{"formula": "wurtzite GaP", "experiment": "GaP (F-43m): volume 20.24 Å³/atom (diffraction)", "xc": "GFN1-xTB (tight binding)", "V/N [Å³/atom]": 22.5}